DFT results

1. LiCrSi2O6 (C2/c): r2SCAN+U (remark: the magnetic order is undecided) magnetic moment per atom 0.00 μB/atom
2. Al₂ZrMg (P4/mmm, no. 123), (1 0 0) surface plane: r2SCAN meta-GGA surface energy σ 1.50 J/m²
3. LiSi2As3 (Cc): r2SCAN meta-GGA average volume per atom 21.4 Å3/atom
4. Al₈Co₇ (P4/m, no. 83): r2SCAN meta-GGA E_form -0.49 eV per atom
5. ordered Cd₀.₅Zn₀.₅Se (P4̄m2, no. 115), (1 0 3) surface plane: r2SCAN+rVV10 surface energy σ 0.30 J/m²
6. aluminum vanadate (P1̄, no. 2): r2SCAN meta-GGA E_form -2.86 eV per atom
7. Si: silicon with 2 Si added, in charge state +2, structure 26f01f: PBEsol ΔE vs. initial structure -0.51 eV
8. M'-yttrium tantalate: r2SCAN meta-GGA E_form -3.56 eV per atom [measured: formation enthalpy -2067 kJ/mol (M' monoclinic, powder, 298 K, oxide melt solution calorimetry with literature oxide enthalpies)]